crystal; space group; system; experiment; functional; result
body-centered cubic niobium; -; -; volume = 18.56 Å³/atom (diffraction); r2SCAN+rVV10; volume per atom 17.9 Å3/atom
Pd2Zn3; P-3m1; biaxial ε∥ = +2%, (0001) plane; -; HSE06; computed band gap Eg 0.00 eV